DFT-r2SCAN gives SrNaN (I4mm) a computed Eg (direct) of 1.134 eV. DD-RSH-CAM gives CaMg2N2O8 (P-3) a computed Eg (direct) of 9.722 eV. DFT-HSE06 predicts that YSc2Al3N6 (P3m1) has a computed Eg (direct) of 2.192 eV. r2SCAN0 gives Sr2CaGaN3 (P4/mmm) a computed Eg (direct) of 1.218 eV. DFT-HSE06 predicts that B3AlP2Sb2 (P3m1) has a computed Eg (direct) of 0.975 eV, an orientationally averaged effective hole mass (harmonic average) of 0.305 m₀, a G_VRH of 85.45 GPa, a Hill Young's modulus EH of 204.1 GPa, an elastic stiffness constant C11 of 233.0 GPa and an elastic stiffness constant C12 of 52.54 GPa. DFT-r2SCAN gives Zn2PBr (I-42d) (-1.5% [001] uniaxial strain) a computed Eg (direct) of 2.389 eV. DFT (LDA) predicts that Zn3CdSSe2Te (P1) has a computed Eg (direct) of 0.783 eV. DFT (LDA) predicts that Mg3CdSSeTe2 (Cm) (at 4 gigapascals) has a computed Eg (direct) of 1.524 eV. ωB97X predicts that BSF (R3m) has a computed Eg (direct) of 11.18 eV. DD-r2SCANH predicts that Ba2CaV2O8 (R-3m) has a computed Eg (direct) of 6.950 eV. In experiments on HgBr2 (Cmc21), the band gap is 3.6 eV (diffuse reflectance). optB88-vdW predicts that HgBr2 (P3m1) has a computed Eg (direct) of 1.381 eV. PBE0 predicts that Y2AsPSe8 (C2) has a computed Eg (direct) of 2.239 eV. Experimentally, unstrained CuAlS2 (chalcopyrite, I-42d) has a band gap of 3.5 eV. DFT-PBEsol predicts that chalcopyrite CuAlS2 (I-42d) (+3% [001] uniaxial strain, lateral dimensions fixed) has a computed Eg (direct) of 1.573 eV. GW (G0W0@HSE06) gives AlB2N3 (I-4m2) (at 12 gigapascals) a computed Eg (direct) of 5.643 eV. DFT-PBEsol gives MgNbOsGa (F-43m) a computed Eg (direct) of 0.889 eV. DFT-HSE06 predicts that RbMgRhCl6 (P312) has a computed Eg (direct) of 3.635 eV. OFR2 gives Sc4InN5 (Immm) a computed Eg (direct) of 0.938 eV. vdW-DF3-opt2 predicts that GeBi2Se4 (R3m) has a computed Eg (direct) of 0.407 eV. DFT-HSE06 gives PbSnSSe (R3m) a computed Eg (direct) of 0.257 eV. DFT-r2SCAN gives BaLaAgS3 (Cmcm) a computed Eg (direct) of 2.460 eV. evGW0@PBEsol predicts that Li2SrSe2 (P-3m1) has a computed Eg (direct) of 4.675 eV. Experiment gives unstrained BiSCl (Pnma) a band gap of 1.89 eV (experimental value quoted from Springer Materials). HSE06+D3 gives BiSCl (P3m1) (in the BiSBr lattice) a computed Eg (direct) of 2.569 eV. B3LYP predicts that MgCN2 (P6_3/mmc) (-1.2% [1-100] uniaxial strain) has a computed Eg (direct) of 5.745 eV. DFT-HSE06 gives Li2Nb2Se3S (P3m1) (+1.5% [11-20] uniaxial strain) a computed Eg (direct) of 1.431 eV, a strain energy of 1.881 meV per atom and a uniaxial stress σ (positive in tension) of 2.295 GPa. DFT-HSE06 gives NaLiSn2F6 (R3) a computed Eg (direct) of 5.128 eV, an orientationally averaged effective hole mass (harmonic average) of 2.629 m₀, an elastic stiffness constant C11 of 37.49 GPa, an elastic stiffness constant C12 of 23.43 GPa, an elastic stiffness constant C13 of 7.22 GPa and an elastic stiffness constant C33 of 23.19 GPa. BLYP gives Na2Pd3O4 (Immm) (-2% [001] uniaxial strain) a computed Eg (direct) of 0.230 eV. revM06 predicts that InAl2P3 (P3m1) ((0001) biaxial strain, ε∥ = +1%, ε⊥ = 0) has a computed Eg (direct) of 4.017 eV. HSEsol+SOC predicts that InGa3P3Sb (P3m1) (-1.6% biaxial strain in the (11-20) plane) (remark: doubtful: the gap is so narrow that the bands may be crossed or inverted) has a computed Eg (direct) of 0.082 eV. DFT-HSE06 predicts that Ba2Sb2O7 (Imma) (in the Sr2Sb2O7 lattice) has a computed Eg (direct) of 3.845 eV. r2SCAN+D4 predicts that CsCaP (P4/nmm) has a computed Eg (direct) of 2.103 eV. Experiment gives ZnSe (cubic, F-43m) a band gap of 2.67 eV (300 K). TASK gives ZnSe (P3m1) a computed Eg (direct) of 2.810 eV. HISS gives Mg5O2Te3 (I-4m2) a computed Eg (direct) of 2.796 eV, an orientationally averaged effective hole mass (harmonic average) of 0.506 m₀, a G_VRH of 15.13 GPa, a Hill Young's modulus EH of 41.97 GPa, an elastic stiffness constant C11 of 101.8 GPa and an elastic stiffness constant C12 of 48.74 GPa.